Calculated properties

| formula | symmetry | system | method | remark | result | measured |
|---|---|---|---|---|---|---|
| In1 La3 S6 | R3, no. 146 | - | DFT-r2SCAN | - | m_e* 0.98 m0 | - |
| As1 Ru1 Se1 | P2₁/c, no. 14 | - | DFT-r2SCAN | without LO-TO splitting | highest-frequency Γ mode without LO–TO splitting 305 cm^-1 | - |
| Ag3 Nb1 S2 Se1 Te1 | Cm, no. 8 | - | DFT-r2SCAN | doubtful | m_e* 1.19 m0 | - |
| C1 Ge2 Sn3 | I4̄m2, no. 119 | - | rev-vdW-DF2 | - | density of states within about 0.2 eV of the Fermi energy 0.161 states/eV per atom; G_H 31.49 GPa; Young's modulus (Voigt–Reuss–Hill average) 79.39 GPa; elastic tensor component C11 98.13 GPa; elastic tensor component C12 31.47 GPa; elastic tensor component C13 37.91 GPa | - |
| ZrAgZnIn | P4mm | - | DFT-HSE06 | - | density of states within about 0.2 eV of the Fermi energy 0.381 states/eV per atom; average electron speed at the Fermi level 6.358 10⁵ m/s; G_H 41.72 GPa; Young's modulus (Voigt–Reuss–Hill average) 108.9 GPa; elastic tensor component C11 135.4 GPa; elastic tensor component C12 70.82 GPa | - |
| Ag1 Pt1 Sb1 | F4̄3m, no. 216 | - | DFT-HSE06 | without LO-TO splitting | highest-frequency Γ mode without LO–TO splitting 156 cm^-1 | - |
| chalcopyrite silver aluminium telluride | - | - | DFT-PBEsol | - | volume 29.9 Å3/atom | volume = 29.31 Å³/atom (diffraction) |
| scandium oxysulphide (Sc₂O₂S) | P3̄m1, no. 164 | -3% uniaxial strain along [0001] | DFT-HSE06 | - | calculated bandgap energy 3.49 eV | - |
| Bi1 I2 La1 O2 | P4mm, no. 99 | - | HSE06+D3(BJ) | - | formation enthalpy -2.16 eV/atom | - |
| Cd1 N2 Si1 | I4̄2d, no. 122 | +2.4% biaxial strain in the (001) plane, other dimensions held | DFT (LDA) | without LO-TO splitting | highest-frequency Γ mode without LO–TO splitting 865 cm^-1 | - |
| Rb2InLaS4 | P2/m | - | SevenNet-l3i5 (machine-learned potential) | without LO-TO splitting | highest-frequency Γ mode without LO–TO splitting 259 cm^-1 | - |
| Co1 Si1 V1 | P6₃mc, no. 186 | - | DFT-PBEsol | without LO-TO splitting | highest-frequency Γ mode without LO–TO splitting 411 cm^-1 | - |